Computed values

Within r2SCAN+D3(BJ), C<sub>16</sub>H<sub>8</sub>N<sub>2</sub> (P-1) (under an applied pressure of 2 GPa) is found to have a mean electron effective mass of 1.67 electron masses.
V5Pd2 (I4/mmm) (on the lattice of Ta5Pd2) was studied in r²SCAN, where its mean distance to the nearest neighbour equals 2.725 Å and its mean distance from the V site to its first shell of neighbours equals 2.925 Å.
Within r²SCAN, Na<sub>2</sub>H<sub>4</sub>InO<sub>4</sub>Cl (P4/nmm) is found to have a mean electron effective mass of 0.47 electron masses.
Within HSE06, Y<sub>3</sub>TaSe<sub>7</sub> (Cmcm) (remark: doubtful: it includes the strain energy of another functional's geometry) is found to have a formation energy of -1.59 eV per atom.
PbO2 (Pnma) (+3% uniaxial strain along [010]) was studied in PBEsol, where its volume equals 13.5 Å³ per atom. As measured, unstrained PbO2 (P42/mnm) has a volume of 13.88 Å³/atom (diffraction).
VMoCo8 (P4/m) was studied in PBEsol, where its density of states within about 0.2 eV of the Fermi level equals 1.396 states/eV per atom, its spin polarisation near the Fermi level equals -21.80 %, its shear modulus (Hill average) equals 114.4 GPa, its Young's modulus (Hill average) equals 294.9 GPa, its elastic constant C11 equals 355.3 GPa and its elastic constant C12 equals 142.8 GPa.
CoNi<sub>4</sub>Ag<sub>3</sub> (P4mm) (ε<sub>biax</sub> = +3% in the (100) plane) was studied in PBEsol+DMFT, where its theoretical band gap equals 0.00 eV.
Within GLLB-SC, B8 MgTe is found to have a mean electron effective mass of 0.32 electron masses.
Cs<sub>2</sub>CoSeSF (Cm) (uniaxial strain ∥ [11-20]: +2%, transverse dimensions constant) was studied in PBEsol (remark: doubtful), where its hole mass (harmonic mean over directions) equals 2.751 m_e.
Within HSE06, Mo<sub>7</sub>RhNi<sub>2</sub> (P3m1) is found to have a density of states within about 0.2 eV of the Fermi level of 0.729 states/eV per atom.
BaPd<sub>2</sub>AsSb (I4/mmm) ([001]–[110] shear strain: +2.25%) was studied in PBEsol, where its theoretical band gap equals 0.00 eV.
LuZnGe (P63/mmc) was studied in optB86b-vdW, where its formation energy equals -0.54 eV per atom.